First-principles data

A neutral Mn-on-Cl antisite in MnN4H8Cl2 (space group C2/m) (30-atom cell) was studied in SCAN+rVV10, where its calculated largest energy gap near the Fermi level equals 1.219 eV and its calculated highest occupied to lowest unoccupied eigenvalue gap equals 0.546 eV.

Within WC, Cu2InAlSSe3 (space group P1) is found to have a calculated largest energy gap near the Fermi level of 0.541 eV and a calculated highest occupied to lowest unoccupied eigenvalue gap of 0.541 eV.

Within OFR2, a Si-for-O substitution (Si_O) (3-fold site) in orthorhombic calcium zirconate (1 out of 24) is found to have a calculated largest energy gap near the Fermi level of 1.775 eV and a calculated highest occupied to lowest unoccupied eigenvalue gap of 0.583 eV.

Y substituting for Lu (site 1 of 2) in LuBi3O6 (space group R-3) (1 in 4) was studied in HSE06 hybrid DFT, where its calculated largest energy gap near the Fermi level equals 3.627 eV and its calculated highest occupied to lowest unoccupied eigenvalue gap equals 3.627 eV.

A neutral Rb self-interstitial (Rb_i) in monoclinic CsRbTe3 (space group Cc) (periodic cell with 30 atoms) was studied in DFT-LDA, where its calculated largest energy gap near the Fermi level equals 0.492 eV and its calculated highest occupied to lowest unoccupied eigenvalue gap equals 0.000 eV.

chalcopyrite copper aluminum disulfide was studied in DD-r²SCANH, where its calculated largest energy gap near the Fermi level equals 3.476 eV and its calculated highest occupied to lowest unoccupied eigenvalue gap equals 3.476 eV. In experiments on it, the band gap is 3.35 eV.

Ga substituting for Cd in Cd2SnO4 (space group Pbam) (1 in 8) was studied in MS0, where its calculated largest energy gap near the Fermi level equals 0.593 eV and its calculated highest occupied to lowest unoccupied eigenvalue gap equals 0.000 eV.

A Hf-for-U substitution (Hf_U) in hexagonal triuranium octoxide (doped with 16.7% hafnium) was studied in HISS (remark: doubtful), where its calculated largest energy gap near the Fermi level equals 4.399 eV. In experiments on U3O8 (Amm2), the band gap is 1.89 eV (film, UV-vis spectroscopy).

Within HSE06 hybrid DFT, a Ga-for-Al substitution (Ga_Al) in orthorhombic Al2BiO8Sb (space group Cmmm) (1 out of 4) (remark: doubtful) is found to have a calculated largest energy gap near the Fermi level of 1.984 eV.

Within DFT-LDA, a neutral H interstitial in KAg3CdC6N6 (space group P312) (34-atom cell) is found to have a calculated largest energy gap near the Fermi level of 1.924 eV and a calculated highest occupied to lowest unoccupied eigenvalue gap of 0.199 eV.

Within HSEsol, a neutral Mg vacancy (site 3 of 3) in Mg6VZnO8 (space group P4/mmm) (32-atom cell) is found to have a calculated largest energy gap near the Fermi level of 2.605 eV, a calculated highest occupied to lowest unoccupied eigenvalue gap of 2.605 eV, a total magnetic moment per cell of 4 μ_B and a largest single-site spin moment (m_max) of 1.612 μ_B.

orthorhombic Sr2GeO4 (strontium orthogermanate) (space group Fddd) was studied in RS-DDH, where its calculated largest energy gap near the Fermi level equals 6.612 eV and its calculated highest occupied to lowest unoccupied eigenvalue gap equals 6.612 eV.

Within BEEF-vdW, a B-for-Si substitution (B_Si) (site 1 of 3) in monoclinic ordered Ge0.7Si0.3 (space group Cm) (1 out of 9) is found to have a calculated largest energy gap near the Fermi level of 0.507 eV and a calculated highest occupied to lowest unoccupied eigenvalue gap of 0.000 eV.

Within DFT (PBEsol), a neutral missing In atom (v_In) in tetragonal Al2Ga2InN5 (space group I4mm) (periodic cell with 50 atoms) is found to have a calculated largest energy gap near the Fermi level of 0.720 eV and a calculated highest occupied to lowest unoccupied eigenvalue gap of 0.000 eV.

Within HSE12, K2VCl3F (space group Immm) (remark: not the ground state) is found to have a calculated largest energy gap near the Fermi level of 4.028 eV, a calculated highest occupied to lowest unoccupied eigenvalue gap of 4.028 eV and a largest single-site spin moment (m_max) of 2.412 μ_B.

A neutral Ag vacancy in AgGeAsO5 (space group C2/c) (32-atom cell) was studied in HSE06 hybrid DFT (remark: doubtful: the run may have ended in a false, metastable or unconverged electronic or spin state), where its calculated largest energy gap near the Fermi level equals 2.114 eV, its calculated highest occupied to lowest unoccupied eigenvalue gap equals 0.000 eV and its largest single-site spin moment (m_max) equals 0.203 μ_B.

Within HSE06 hybrid DFT, neutral O at an interstitial site (O_i) in rhombohedral AcF6Ga (space group R-3m) (periodic cell with 24 atoms) is found to have a calculated largest energy gap near the Fermi level of 4.521 eV, a calculated highest occupied to lowest unoccupied eigenvalue gap of 4.521 eV, a total magnetic moment per cell of 2 μ_B and a largest single-site spin moment (m_max) of 1.632 μ_B.

Within r2SCAN meta-GGA, a P-for-N substitution (P_N) (site 1 of 4) in monoclinic N8Sc5Y3 (space group C2/m) (1 out of 16) is found to have a calculated largest energy gap near the Fermi level of 0.237 eV and a calculated highest occupied to lowest unoccupied eigenvalue gap of 0.237 eV.

Si substituting for Ge in orthorhombic MgGeN2 (space group Pna21) (1 in 8) was studied in HSE06 hybrid DFT, where its calculated largest energy gap near the Fermi level equals 4.399 eV and its calculated highest occupied to lowest unoccupied eigenvalue gap equals 4.399 eV. When MgGeN2 (Pna21) is measured, the band gap is 4.28 eV (film, optical transmittance).

Within HSE06+D3(BJ), a neutral Sn vacancy (site 3 of 5) in Mg3Sn5O8 (space group Pm) (32-atom cell) is found to have a calculated largest energy gap near the Fermi level of 0.839 eV and a calculated highest occupied to lowest unoccupied eigenvalue gap of 0.000 eV.

Neutral antisite Al on the In sublattice (Al_In) in monoclinic Al4GaInSb6 (space group Pm) (periodic cell with 48 atoms) was studied in r2SCAN meta-GGA, where its calculated largest energy gap near the Fermi level equals 1.049 eV and its calculated highest occupied to lowest unoccupied eigenvalue gap equals 1.049 eV.

A neutral Sb vacancy in Mg2ScSbO6 (space group R3) (40-atom cell) was studied in DD-r²SCANH (remark: doubtful), where its calculated largest energy gap near the Fermi level equals 2.170 eV.

Within HSE06 hybrid DFT, rhombohedral AlGaS3 (space group R32) is found to have a calculated largest energy gap near the Fermi level of 2.330 eV and a calculated highest occupied to lowest unoccupied eigenvalue gap of 2.330 eV.

Within HSEsol, a C-for-Si substitution (C_Si) in trigonal Ge5Si (space group P31m) (1 out of 6) is found to have a calculated largest energy gap near the Fermi level of 0.332 eV and a calculated highest occupied to lowest unoccupied eigenvalue gap of 0.332 eV.

Neutral antisite Cd on the Te sublattice (Cd_Te) in trigonal Cd3S2Te (space group P3m1) (periodic cell with 24 atoms) was studied in HSE06 hybrid DFT (remark: doubtful), where its calculated largest energy gap near the Fermi level equals 0.587 eV and its total magnetic moment per cell equals 0.000 μ_B.

Within HSE06 hybrid DFT, a Cd-for-Ga substitution (Cd_Ga) in tetragonal As3Ga2In2P (space group P-4m2) (1 out of 8) is found to have a calculated largest energy gap near the Fermi level of 0.742 eV and a calculated highest occupied to lowest unoccupied eigenvalue gap of 0.000 eV.

A Ga-for-Cd substitution (Ga_Cd) in tetragonal CdHg2MgSe4 (space group I-42m) (1 out of 4) was studied in HSE06 hybrid DFT, where its calculated largest energy gap near the Fermi level equals 0.938 eV and its calculated highest occupied to lowest unoccupied eigenvalue gap equals 0.000 eV.

tetragonal ordered In2.5Ga0.5F4 (space group I-4) was studied in HSE06 hybrid DFT, where its calculated largest energy gap near the Fermi level equals 3.111 eV and its calculated highest occupied to lowest unoccupied eigenvalue gap equals 3.111 eV.

rhombohedral ordered Si0.5Ge0.5 (space group R3m) was studied in HSE06 hybrid DFT, where its calculated largest energy gap near the Fermi level equals 0.983 eV and its calculated highest occupied to lowest unoccupied eigenvalue gap equals 0.983 eV. Experimentally, Si0.5Ge0.5 (alloy, amorphous) has an optical gap of 1.43 eV (film, hydrogenated a-Si,Ge:H, about 50 at.% Ge, magnetron sputtered, Tauc plot).

cubic cadmium selenide (space group F-43m) was studied in SG4, where its calculated largest energy gap near the Fermi level equals 0.514 eV and its calculated highest occupied to lowest unoccupied eigenvalue gap equals 0.514 eV. In experiments on it, the band gap is 1.7 eV (zincblende, 300 K).

An O-for-F substitution (O_F) (site 2 of 3) in monoclinic Na3NiF6 (sodium hexafluoronickelate(III)) (space group P21/c) (1 out of 24) was studied in PBE0 (remark: doubtful: the cell isn't fully relaxed), where its calculated largest energy gap near the Fermi level equals 3.941 eV, its calculated highest occupied to lowest unoccupied eigenvalue gap equals 3.941 eV, its total magnetic moment per cell equals 5 μ_B and its largest single-site spin moment (m_max) equals 0.913 μ_B.

Within HSE06 hybrid DFT, a Mn-for-Mg substitution (Mn_Mg) (4-fold site) in majindeite (Mg2Mo3O8) (1 out of 4) (remark: doubtful: the cells may differ in a second way, such as a distortion that only some of them made, so their differences needn't come from the stated change) is found to have a calculated largest energy gap near the Fermi level of 1.896 eV and a calculated highest occupied to lowest unoccupied eigenvalue gap of 1.896 eV.